1. IrOSr6 [No. 162], lattice fixed to that of Ba6IrO: HSE theoretical electronic band gap 0.00 eV
2. cubic zinc peroxide: GGA-PBEsol theoretical electronic band gap 2.15 eV; vs expt.: ZnO2 (Pa-3): band gap = 4.6 eV (nanostructure, optical absorption)
3. Mg3Cd2HgSe6 [P3m1], at 2 GPa: GGA-PBEsol theoretical electronic band gap 0.81 eV
4. CaO7Ti2Zr [No. 5]: GGA-PBEsol theoretical electronic band gap 3.68 eV
5. AgAlCuPt [No. 47], (001) biaxial strain, ε = +1.6%: r²SCAN theoretical electronic band gap 0.00 eV
6. C12H24N2S2 [No. 2]: evGW0@r2SCAN theoretical electronic band gap 4.92 eV
7. LiBa2CuAs2 [P-6m2]: evGW@r2SCAN theoretical electronic band gap 0.85 eV
8. CuAg5As2S8 [C2], at 1.5 GPa: HSE theoretical electronic band gap 1.66 eV
9. In3Ga2AsSb4 [R3m]: r²SCAN theoretical electronic band gap 0.00 eV
10. AgBaO4P [No. 113]: vdW-DF-C09 (remark: doubtful: it relaxed to a cell whose proportions differ from the given one's by over 8%) theoretical electronic band gap 1.70 eV
11. SbGa3Se4Te2 [Cm]: GW (G0W0 from PBEsol) theoretical electronic band gap 1.35 eV
12. CsF6HgIn [No. 149]: SCAN0 theoretical electronic band gap 6.04 eV
13. C16H11N3 [No. 2]: DFT-LDA theoretical electronic band gap 1.82 eV
14. ordered ZnTe0.4S0.2Se0.4 [No. 1], ordering with P1 symmetry, 67% of pairs unlike: r2SCAN+D4 theoretical electronic band gap 1.89 eV
15. Cu2MgSe4Si [No. 31], -0.5% strain applied along the [010] axis: GGA-PBEsol theoretical electronic band gap 0.88 eV
16. Pb2CdS3 [I4/mmm], +1.5% biaxial strain in the (110) plane: DSH theoretical electronic band gap 1.03 eV
17. GeIrTi [No. 62]: DFT-LDA theoretical electronic band gap 0.00 eV; vs expt.: band gap = 0 eV (a metal, no gap)
18. CoFeMn10Pd4 [No. 12]: GGA-PBEsol (remark: doubtful) theoretical electronic band gap 0.00 eV
19. AlMnPd2 [No. 139], lattice fixed to that of MnPd2Ga: GGA-PBEsol theoretical electronic band gap 0.00 eV
20. CoNi4 [I4/m], +3% shear strain between [110] and [001]: r²SCAN theoretical electronic band gap 0.00 eV
21. VMoN2 [Pmma]: GGA-PBEsol theoretical electronic band gap 0.00 eV
22. Mg2Cd3AgCu2 [C222]: HSE theoretical electronic band gap 0.00 eV
23. As2In4NP [No. 156], under an applied pressure of 1 GPa: HSE theoretical electronic band gap 0.00 eV
24. Au [Cmcm]: HSE (remark: doubtful) theoretical electronic band gap 0.00 eV; vs expt.: Au (phase not stated): band gap = 0 eV (a metal, no gap)